At the Boltzmann equation in r²SCAN level, monoclinic CdCuGaS3 [Cm] shows a wave-like tunneling fraction of the lattice thermal conductivity at 300 K from the Boltzmann transport equation with r2SCAN of 2 %, a r2SCAN direction-averaged lattice thermal conductivity κL at 300 K of 6.3 W m-1 K-1, a lattice thermal conductivity anisotropy ratio κ_max/κ_min at 300 K (BTE, r2SCAN) of 1.34, a κ_lat along the lowest-conductivity axis (T = 300 K, BTE, r²SCAN) of 5.41 W m-1 K-1 and a mean relative spectral width of the phonon modes at 300 K from Boltzmann transport theory at the r²SCAN level of 2.4 %. According to DFT (r2SCAN), 10H-zinc(II) sulfide has a wave-like tunneling fraction of the lattice thermal conductivity at 300 K from the Boltzmann transport equation with r2SCAN of 2 %, a ratio of the largest to the smallest principal lattice thermal conductivity at 300 K calculated with r2SCAN of 1.2, a r2SCAN phonon thermal conductivity κph in the direction of poorest heat conduction at 300 K of 24.17 W m-1 K-1, a r2SCAN average phonon linewidth-to-frequency ratio at 300 K of 1.8 %, a phonon thermal conductivity κph in the direction where it is highest, from the Boltzmann equation with r2SCAN at 300 K of 28.67 W m-1 K-1 and a phonon MFP at 50% of cumulative κL at 300 K from the Boltzmann transport equation with r2SCAN of 303.9 nm. According to DFT (r2SCAN), tetragonal PtSe [P42/mmc] has a wave-like tunneling fraction of the lattice thermal conductivity at 300 K from the Boltzmann transport equation with r2SCAN of 0.0 %, a lattice thermal conductivity anisotropy ratio κ_max/κ_min at 300 K (BTE, r2SCAN) of 1.14, a κ_lat along the lowest-conductivity axis (T = 300 K, BTE, r²SCAN) of 35.04 W m-1 K-1, a mean relative spectral width of the phonon modes at 300 K from Boltzmann transport theory at the r²SCAN level of 0.3 %, a phonon thermal conductivity κph in the direction where it is highest, from the Boltzmann equation with r2SCAN at 300 K of 39.89 W m-1 K-1 and a phonon MFP at 50% of cumulative κL at 300 K from the Boltzmann transport equation with r2SCAN of 181.5 nm. According to DFT (r2SCAN), orthorhombic GeHg2S4 [Pmn21] has a wave-like tunneling fraction of the lattice thermal conductivity at 300 K from the Boltzmann transport equation with r2SCAN of 19 %, a lattice thermal conductivity anisotropy ratio κ_max/κ_min at 300 K (BTE, r2SCAN) of 1.05, a κ_lat along the lowest-conductivity axis (T = 300 K, BTE, r²SCAN) of 0.56 W m-1 K-1, a mean relative spectral width of the phonon modes at 300 K from Boltzmann transport theory at the r²SCAN level of 5.6 %, a phonon thermal conductivity κph in the direction where it is highest, from the Boltzmann equation with r2SCAN at 300 K of 0.59 W m-1 K-1 and a phonon MFP at 50% of cumulative κL at 300 K from the Boltzmann transport equation with r2SCAN of 35.6 nm. At the DFT (r2SCAN) level, monoclinic CrLa2O6 [C2/c] shows a wave-like tunneling fraction of the lattice thermal conductivity at 300 K from the Boltzmann transport equation with r2SCAN of 19 %, a ratio of the largest to the smallest principal lattice thermal conductivity at 300 K calculated with r2SCAN of 1.9, a r2SCAN phonon thermal conductivity κph in the direction of poorest heat conduction at 300 K of 1.33 W m-1 K-1, a r2SCAN average phonon linewidth-to-frequency ratio at 300 K of 4.2 %, a phonon thermal conductivity κph in the direction where it is highest, from the Boltzmann equation with r2SCAN at 300 K of 2.55 W m-1 K-1 and a phonon MFP at 50% of cumulative κL at 300 K from the Boltzmann transport equation with r2SCAN of 9.2 nm. At the Boltzmann equation in r²SCAN level, rock-salt InN [Fm-3m] shows a wave-like tunneling fraction of the lattice thermal conductivity at 300 K from the Boltzmann transport equation with r2SCAN of 2 %, a r2SCAN direction-averaged lattice thermal conductivity κL at 300 K of 14.4 W m-1 K-1, a lattice thermal conductivity anisotropy ratio κ_max/κ_min at 300 K (BTE, r2SCAN) of 1.00, a κ_lat along the lowest-conductivity axis (T = 300 K, BTE, r²SCAN) of 14.38 W m-1 K-1 and a mean relative spectral width of the phonon modes at 300 K from Boltzmann transport theory at the r²SCAN level of 4.6 %. In experiments on InN (P63mc), the thermal conductivity is 120 W/(m K) (295 K). At the Boltzmann equation in r²SCAN level, BaGe2P2 [P42mc] shows a wave-like tunneling fraction of the lattice thermal conductivity at 300 K from the Boltzmann transport equation with r2SCAN of 7 %, a r2SCAN direction-averaged lattice thermal conductivity κL at 300 K of 2.21 W m-1 K-1, a lattice thermal conductivity anisotropy ratio κ_max/κ_min at 300 K (BTE, r2SCAN) of 1.01, a κ_lat along the lowest-conductivity axis (T = 300 K, BTE, r²SCAN) of 2.20 W m-1 K-1 and a mean relative spectral width of the phonon modes at 300 K from Boltzmann transport theory at the r²SCAN level of 1.8 %. According to DFT (r2SCAN), RhF3 [R-3c] has a wave-like tunneling fraction of the lattice thermal conductivity at 300 K from the Boltzmann transport equation with r2SCAN of 2 %, a ratio of the largest to the smallest principal lattice thermal conductivity at 300 K calculated with r2SCAN of 1.6, a r2SCAN phonon thermal conductivity κph in the direction of poorest heat conduction at 300 K of 21.90 W m-1 K-1, a r2SCAN average phonon linewidth-to-frequency ratio at 300 K of 1.7 %, a phonon thermal conductivity κph in the direction where it is highest, from the Boltzmann equation with r2SCAN at 300 K of 34.86 W m-1 K-1 and a phonon MFP at 50% of cumulative κL at 300 K from the Boltzmann transport equation with r2SCAN of 64.8 nm.